PBE run on orthorhombic Ba2 Bi2 Cd1 (space group No. 72) finished: atomic volume = 41 Å³/atom
PBE run on L21 TiMnRh2 finished: atomic volume = 14 Å³/atom
r2SCAN+rVV10 run on orthorhombic Cl1 Rb5 S2 (space group No. 62) finished: atomic volume = 34 Å³/atom
r2SCAN+rVV10 run on orthorhombic In1 Li3 Si2 Zn1 (space group No. 24) finished: atomic volume = 16 Å³/atom
HSEsol run on tetragonal Au1 Br1 Cl2 Cs1 (space group No. 139) finished: atomic volume = 32 Å³/atom
PBE run on hexagonal Au1 Bi1 Sr1 (space group No. 186) finished: atomic volume = 30 Å³/atom [measured: Au1 Bi1 Sr1 (P63/mmc): volume = 28.80 Å³/atom (diffraction)]
r2SCAN+U+rVV10 run on monoclinic Co2 F1 O4 P1 (space group No. 15) finished: atomic volume = 11 Å³/atom
r2SCAN+rVV10 run on triclinic Cl6 Pd1 Tc1 (space group No. 2) finished: atomic volume = 22 Å³/atom
r2SCAN run on TlCu4Se3 (space group P4/mmm) finished: atomic volume = 19 Å³/atom
r2SCAN+U run on tetragonal Cl1 O7 Ra2 Si2 V1 (space group No. 100) finished: atomic volume = 16 Å³/atom
r2SCAN run on tetragonal Cs1 Mn1 S4 Ta1 (space group No. 82) finished: atomic volume = 31 Å³/atom
r2SCAN run on trigonal Ge2 Pt3 Si1 Ti3 (space group No. 156) finished: atomic volume = 17 Å³/atom
r2SCAN+D4 run on Zn(IO3)2 (space group P21) finished: atomic volume = 14 Å³/atom
r2SCAN+rVV10 run on monoclinic F7 Mn1 Sb1 (space group No. 12) finished: atomic volume = 17 Å³/atom
PBE run on CdRe3N6 (space group R3) finished: atomic volume = 13 Å³/atom
r2SCAN run on ScRh2Al3 (space group P4/mmm) finished: atomic volume = 15 Å³/atom
r2SCAN run on perovskite YGaO3 finished: atomic volume = 11 Å³/atom
PBE run on AgInSe2 (space group Pna21) finished: atomic volume = 29 Å³/atom [measured: AgInSe2 (I-42d): volume = 27.00 Å³/atom (diffraction)]
r2SCAN+rVV10 run on Li5BO4 (space group Pbca) finished: atomic volume = 8 Å³/atom
HSE06+D3 run on trigonal Pt2 S6 Si1 (space group No. 162) finished: atomic volume = 18 Å³/atom
r2SCAN+rVV10 run on LuAcCl6 (space group P42/m) finished: atomic volume = 30 Å³/atom
PBE run on cubic holmium bismuthide (HoBi) (space group No. 225) finished: atomic volume = 31 Å³/atom [measured: volume = 30.20 Å³/atom (diffraction)]
r2SCAN run on KPO3 (space group Pbcm) finished: atomic volume = 14 Å³/atom [measured: KPO3 (Pnma): volume = 17.11 Å³/atom (diffraction)]
PBE run on LiBeP (space group P4/nmm) finished: atomic volume = 13 Å³/atom [measured: volume = 13.15 Å³/atom (diffraction)]